Compound & Symmetry & System & Theory & Calculated bandgap energy [eV] & observed \\
\hline
A15 Ti3Ir & Pm-3n & - & hybrid DFT (HSE06) & 0.00 & band gap = 0 eV (a metal, no gap) \\
In$_2$Ga$_2$P$_3$Sb & No. 35 & - & hybrid DFT (HSE06) & 0.75 & - \\
chalcopyrite AgGaSe2 & I-42d & +1.6% uniaxial strain along [110] & optB86b-vdW & 0.21 & unstrained AgGaSe2 (I-42d): band gap = 1.8 eV (powder, optical band gap) \\
InAl$_3$P$_2$Sb$_2$ & No. 160 & - & hybrid DFT (HSE06) & 1.17 & - \\
AgAlSnS4 & I-4 & +1.6% biaxial strain in the (001) plane & TASK & 2.57 & - \\
gold tin sulfide (Au$_2$SnS$_3$) & No. 9 & - & DFT (PBEsol) & 0.33 & - \\
Sn$_2$OH$_2$ & No. 12 & - & vdW-DF & 0.45 & - \\
MgHg$_4$STe$_4$ & No. 44 & -3% axial strain in the [001] direction & PBEsol+D3 & 0.00 & - \\
Be$_2$SnGeP$_4$ & No. 82 & (001) biaxial strain, ε = -1% & DD-RSH-CAM & 1.60 & - \\
RbBrF$_6$ & No. 166 & (10$\bar{1}$0) biaxial strain, ε = -1.5% & TPSSh & 4.94 & - \\
rubidium sodium niobium selenide (Rb$_2$NaNbSe$_4$) & No. 121 & - & HISS & 2.84 & - \\
Rh-Cu-Al compound RhCuAl$_2$ & No. 186 & - & DFT-LDA & 0.00 & - \\